Calculated properties

| formula | symmetry | case | theory | remark | result | measured |
|---|---|---|---|---|---|---|
| PtTe | R-3m, rhombohedral | -1.6% biaxial strain parallel to (0001) | r²SCAN+D3(BJ) | without LO-TO splitting | maximum zone-center phonon frequency (no LO-TO splitting) 182 cm⁻¹ | PtTe (R-3m): highest zone-centre phonon = 185.1 cm⁻¹ (film, Raman) |
| PtCuPS2 | Cmc2_1, orthorhombic | - | PET-OMAD-S (machine-learned potential) | - | min. optical phonon freq. at Γ (imag. as negative) 86.13 cm⁻¹ | - |
| MoCl6 | P-31m | at 2 GPa | PBEsol+DMFT | - | maximum long-time d-shell magnetic moment in the paramagnetic phase 0.000 μB; highest instantaneous on-site magnetic moment of the d electrons 1.700 μB | - |
| PbSnS2 | R-3m, rhombohedral | +0.5% biaxial strain parallel to (0001) | PBEsol | - | cell volume per atom 25 Å³/atom | - |
| KGaO2 | P6_3/mmc, hexagonal | - | r²SCAN | - | min. optical phonon freq. at Γ (imag. as negative) 68.88 cm⁻¹; average electronic part of the relative permittivity 3.484; directionally averaged long-wavelength refractive index 1.867; extraordinary minus ordinary refractive index -0.098 | - |
| WPd2 | Immm, orthorhombic | - | HSE06 | - | density of states within about 0.2 eV of the Fermi energy 0.409 states/eV per atom; average electron speed at the Fermi level 6.645 10⁵ m/s | - |
| ScHf2Ir3 | P4/mmm | - | HISS | - | cell volume per atom 17 Å³/atom | - |
| LiInO2 | I-42d, tetragonal | - | DD-RSH-CAM | - | theoretical smallest direct gap 4.561 eV | - |
| Pt3Rh | Pm-3m, cubic | - | PBEsol+DMFT | - | maximum long-time d-shell magnetic moment in the paramagnetic phase 0.259 μB; highest instantaneous on-site magnetic moment of the d electrons 1.302 μB; QP mass enhancement 1.105 | - |
| B19 NbPt | - | - | AM05 | - | density of states within about 0.4 eV of the Fermi energy 0.826 states/eV per atom | - |
| TiCuAl3 | I4mm, tetragonal | - | mBEEF | - | cell volume per atom 15 Å³/atom | - |
| Tl3VO4 | Imm2, orthorhombic | - | HSE06 | - | theoretical Eg 3.6 eV | - |
| Fr2MoAgCl6 | Fm-3m, cubic | - | PBEsol | - | directionally averaged hole effective mass (harmonic mean) 2.455 m_e; GH 11.81 GPa; aggregate Young's modulus Y (VRH) 31.71 GPa; second-order elastic constant C11 47.09 GPa; second-order elastic constant C12 26.86 GPa; second-order elastic constant C44 13.09 GPa | - |
| TaPd6Zn | P4/mmm, tetragonal | - | HSE06 | doubtful: it includes the strain energy of another functional's geometry | E_form -0.6 eV per atom | - |
| PbSn | R-3m, rhombohedral | ε_[1-100] = -1%, uniaxial | r²SCAN | - | theoretical Eg 0.0 eV | - |
| MoN | P6_3/mmc, hexagonal | ε_[0001] = +0.5%, uniaxial | HSE12s | without LO-TO splitting | maximum zone-center phonon frequency (no LO-TO splitting) 655 cm⁻¹ | - |
| LiYS2 | R3m, rhombohedral | - | PBEsol | - | E_form -1.8 eV per atom | - |
| NbCo5 | Cmmm, orthorhombic | - | r²SCAN+rVV10 | - | E_form 0.0 eV per atom | - |
| BaPtZnAl2 | I4mm, tetragonal | - | vdW-DF-C09 | - | density of states within about 0.2 eV of the Fermi energy 0.656 states/eV per atom | - |
| TlK2InCl4 | P2/m | - | HSE06 | without LO-TO splitting | maximum zone-center phonon frequency (no LO-TO splitting) 146 cm⁻¹ | - |
| Mg3BN3 | P4/mmm, tetragonal | ε_[001] = +2.4%, uniaxial | HSE06 | - | theoretical Eg 1.4 eV | - |
| chalcopyrite ZnSnAs2 | I-42d, tetragonal | ε_[001] = -1.6%, uniaxial | GW (G0W0@HSE06) | - | theoretical smallest direct gap 0.738 eV | unstrained ZnSnAs2 (chalcopyrite, I-42d): band gap = 0.73 eV (at Γ) |
| CsIO3 | Pmn2_1, orthorhombic | - | PBEsol | doubtful | average nearest-neighbour interatomic distance 2.097 Å | - |
| Ti3Au | P4/mmm | +2% biaxial strain in the (001) plane | PBEsol+DMFT | - | theoretical Eg 0.0 eV | unstrained Ti3Au (A15, Pm-3n): band gap = 0 eV (a metal, no gap) |